compound, symmetry, system, method, remark, ΔHf [eV/atom], observed
ordered Hf0.5Zr0.5Cl4, P2, -, MACE-MPA-0+D3(BJ) (machine-learned potential), -, -2.0, -
Cd4 Mg1 Pd1 Pt1 Zn1, Fmm2, -, PBEsol, doubtful: it includes the strain energy of another functional's geometry, -0.2, -
alpha-quartz germanium dioxide, -, -, LDA, doubtful: it includes the strain energy of another functional's geometry, -1.9, "formation enthalpy -550 kJ/mol, or -1.9 eV/atom (298 K, thermochemical tables)"
Mo1 Se1 Te1, R3m, -, PBE+D3(BJ), -, -0.5, -
chalcopyrite cadmium germanium arsenide, -, -, SevenNet-0 (machine-learned potential), -, -0.1, "formation enthalpy -64.8 kJ/mol, or -0.168 eV/atom"
ordered In0.5Ga0.5Se, P63mc, "two-dimensional crystal, 1 monolayer", r2SCAN+D3(BJ), doubtful: it includes the strain energy of another functional's geometry, -0.6, -
Hf1 Mo1 N2, P-6m2, -, revPBE, doubtful: it includes the strain energy of another functional's geometry, -0.9, -
Mo1 N2 Ti1, P-3m1, -, LDA, doubtful: it includes the strain energy of another functional's geometry, -1.5, -
ordered W0.5Mo0.5Te2, Pmma, -, PET-OMat-S (machine-learned potential), doubtful: it includes the strain energy of another functional's geometry, -0.2, -
skippenite (Bi2Se2Te), -, -, PET-OMat-S+D3(BJ) (machine-learned potential), -, -0.3, formation enthalpy -128 kJ/mol
Bi1 Li4 Nb2 O12 Ta1, R3, -, r2SCAN, doubtful: it includes the strain energy of another functional's geometry, -2.4, -
Ga1 In1 P1 Sb1, R3m, -, PBEsol, -, 0.0, -
Mg2SnSiO6, R3, -, r2SCAN, -, -2.7, -
C2 N2 Nb1 Ta3, I4/mmm, -, PET-OMAD-S (machine-learned potential), -, -0.9, -
15R-zinc sulfide, R3m, -, MACE-MPA-0+D3(BJ) (machine-learned potential), -, -0.9, ZnS (phase not stated): formation enthalpy -202.9 kJ/mol (298 K)
Al4 B1 In1 N6, Cm, -, PBE, doubtful: it includes the strain energy of another functional's geometry, -0.9, -